Computed values

MACE-MPA-0 (machine-learned potential) predicts that lonsdaleite Ge (-1% uniaxial strain parallel to [1-100]) has a volume of 23.4 Å³ per atom. Experiment gives unstrained Ge (Fd-3m) a volume of 22.64 Å³/atom (298 K, diffraction).

DFT-r2SCAN gives orthorhombic HfO2 [Pca2_1] a volume of 11.1 Å³ per atom. In experiments on HfO2 (P21/c), the volume is 11.53 Å³/atom (diffraction).

HISS+SOC gives Cu2CdSnSTe3 [Cm] (at 1.5 GPa) a volume of 27.0 Å³ per atom.

DFT-r2SCAN gives rhombohedral NaRhSe2 [R3m] a volume of 20.6 Å³ per atom.

DFT-r2SCAN predicts that trigonal In3PAsSb [P3m1] has a volume of 29.7 Å³ per atom.

DFT-r2SCAN gives InAl3As4 [Pmm2] a volume of 24.1 Å³ per atom.

r2SCAN+rVV10 gives monoclinic Nb5VMo2 [C2] a volume of 16.7 Å³ per atom.

HISS predicts that Ge4MgSSe4 [R3m] (remark: doubtful: it relaxed to a cell whose proportions differ from the given one's by over 8%) has a volume of 22.8 Å³ per atom.